DFT results

compound; space group; case; functional; V/N [A^3/atom]; measured
tetragonal Sc2InN3; I4/mmm; P = 10 GPa; PET-OMat-S+D3(BJ) (machine-learned potential); 11.2; -
triclinic Mg2Zn3CdS2Se4; P1; -; PET-OMat-S+D3(BJ) (machine-learned potential); 23.5; -
BaSr5SSe3Te2; Cm; -; PET-MAD-S 1.6 (machine-learned potential); 33.3; -
monoclinic Ag2Te2Se; C2/m; -; DFT-PBEsol; 25.2; -
cubic ordered Hf0.5Zr0.5Cu2; F-43m; -; HSEsol; 14.6; -
tetragonal InAl2P3; I-4m2; under biaxial strain of +1% in the (001) plane; DFT-PBEsol; 22.2; -
cubic Li3SbO4; P-43n; -; DFT-HSE06; 11.0; Li3SbO4 (P2/c): volume = 9.49 Å³/atom (293 K, diffraction)
PtCoO2 delafossite; -; -; DFT-r2SCAN; 10.2; -
rhombohedral Sc2NO; R-3m; -; MACE-MPA-0 (machine-learned potential); 11.3; -
orthorhombic Nb3CN2; Amm2; -; MACE-MPA-0 (machine-learned potential); 11.8; -
hexagonal Sc2Cd; P63/mmc; -; DFT-PBEsol; 22.0; -
orthorhombic Nb3Mn; Cmmm; -; DFT-PBEsol; 15.8; -